Simulation summary

Crystal, Space group, Case, Theory, Remark, Result, observed
tetragonal Cd3STe2, I-4m2, "+2% biaxial strain in the (100) plane, other dimensions held", r²SCAN, -, "energy relative to the unstrained cell 7.003 meV/atom; mean in-plane stress, positive in tension 1.907 GPa", -
rhombohedral NaBiHf2O6 (sodium bismuth hafnium oxide), R3, -, GGA-PBEsol, without LO-TO splitting, highest zone-center phonon frequency 782 cm⁻¹, -
WReO6, P4/mmm, at 3 GPa, GGA-PBEsol, -, density of states at the Fermi level 0.163 states/eV per atom, -
beta-erbium disilicate, -, -, GGA-PBEsol, -, lattice constant a 6.834 Å; lattice constant b 8.888 Å; lattice constant c 4.737 Å; density 5.924 g/cm³; mean distance to the nearest neighbour 1.743 Å; β of the conventional cell 101.6 °, "a = 6.853, b = 8.945, c = 4.722 Å (C-type thortveitite, monoclinic, 4 K, neutron powder diffraction, on the paper's own axes), density 5.78 g/cm³ (type C (monoclinic), powder, 293 K, pycnometer)"